DFT results

| formula | space group | case | functional | remark | electron affinity [eV] | experimental value |
|---|---|---|---|---|---|---|
| CsZnInCl6 | P312 | (11-20) surface, 9.7 Å film | PBEsol | - | 4.0 | - |
| K2PtSb2 | Cmcm | (100) surface, 13.8 Å film | r2SCAN | - | 2.3 | - |
| (101̄1) delta-phase Y₄Zr₃O₁₂ surface | - | 9.6 Å thick | PBEsol | - | 1.7 | - |
| Li₂ReBr₆ | P3̄1m | two-dimensional structure, layer number N = 1 | PBEsol | not the ground state | 5.4 | - |
| (110) BeCdO₂ surface | I4̄2d | 8.2 Å thick | r2SCAN | - | 3.9 | - |
| Zr2S3Se | Pmn21 | sheet, 1 layer | r2SCAN | - | 5.3 | - |
| LaFI₂ | - | Bi incorporated on the La sublattice in a sheet, site fraction 1/9 | LDA | - | 4.0 | - |
| TiSn₄S₉Se | Cm | two-dimensional structure, 2 monolayers | r2SCAN+D3(BJ) | - | 5.8 | - |
| (112̄0) LiCaGaF₆ surface | P312 | 7.6 Å thick | PBEsol | - | 3.2 | - |
| As₂O₃ | - | two-dimensional structure | HSE06 | - | 1.7 | - |
| (010) Na₅InO₄ surface | Pmmn | 15.2 Å thick | r2SCAN | - | 1.9 | - |
| PbTe | P63/mmc | (11-20) surface, 9.0 Å film | HISS | - | 3.8 | PbTe (Fm-3m): electron affinity 4.7 eV |
| WTe₂ | P6̄m2 | two-dimensional structure, 2 monolayers | r2SCAN+rVV10 | - | 3.7 | - |
| (010) SnHg₃Se₄ surface | Pmn2₁ | 15.0 Å thick | HISS+SOC | - | 3.6 | - |
| (112̄0) Pb₂SnSTe₂ surface | P3m1 | 11.0 Å thick | HSE06 | - | 3.8 | - |
| (112̄0) ZnO surface | R3m | 9.7 Å thick | r2SCAN | doubtful: the cell isn't fully relaxed | 4.5 | ZnO (P63mc): electron affinity 4.38 eV ((11-20) face) |